We ran PET-MAD-S 1.6 (machine-learned potential) on Ta₂NbAsP₂ in Amm2, no. 38 and found that its bulk modulus is 170 GPa.

We ran SevenNet-l3i5+D3(BJ) (machine-learned potential) on zinc metavanadate (ZnV₂O₆) in Amm2, no. 38 and found that its bulk modulus is 59 GPa. Experimentally, ZnV2O6 (monoclinic ambient phase, C2/m) has a bulk modulus of 129 GPa (300 K, high-pressure synchrotron powder XRD).

We ran PET-OMat-S (machine-learned potential) on Zr₃Hf₂TiGe₂Si in Amm2, no. 38 and found that its bulk modulus is 125 GPa.

We ran PBEsol on In₂AlNSb₂ in I4̄m2, no. 119 (remark: doubtful: the cell is unstable against strain in DFT) and found that its bulk modulus is 60 GPa.

When Zr8CN in Fm-3m is calculated with SevenNet-l3i5 (machine-learned potential), the bulk modulus is 119 GPa.

When CoPt2Cu in Pmmm is calculated with SevenNet-0 (machine-learned potential), the bulk modulus is 197 GPa.

We ran MACE-MPA-0 (machine-learned potential) on Ca₃Ag in P6̄m2, no. 187 and found that its bulk modulus is 21 GPa.

When Pd₅InSb in P4/mmm, no. 123 is calculated with PET-OMat-S (machine-learned potential), the bulk modulus is 132 GPa.